We ran DFT-LDA on ZrTa2S2Se4 (P3m1, No. 156) and found that its volume is 21.3 Å³/atom.
When SnCo2Sc (P4/mmm, No. 123) (P4/mmm-type order, 67% pairs of dissimilar atoms) is calculated with DFT-LDA, the average DOS within approximately ±0.4 eV of the Fermi level is 0.695 states/eV per atom, the spin polarisation near the Fermi level is 6.46 % and the largest local magnetic moment (spin contribution) is 0.249 μ_B. Measurements on SnCo2Sc (Fm-3m) find an ordered moment of 0.55 μB (for Co, magnetization at 5 K).